DFT results

According to PBE+D3(BJ), ordered Zn0.5Hg0.5I2 (P-4m2, no. 115) ((001)-plane biaxial strain: +2.4%) has a calculated E_g^dir of 1.467 eV. In the lab, Al0.5Ga1.5O3 (alloy, monoclinic beta, C2/m) shows a band gap of 5.15 eV (film, XPS energy loss onset). At the PBEsol level, ordered Al0.5Ga1.5O3 (Cm, no. 8) ((010)-plane biaxial strain: +1%) shows a calculated E_g^dir of 2.597 eV.